PbY2ZrO6 (R32); MACE-MPA-0 (machine-learned potential); volume: 15.3 Å³/atom
NaPt3B (P6/mmm); PW91; volume: 15.2 Å³/atom [measured: volume = 14.67 Å³/atom (diffraction)]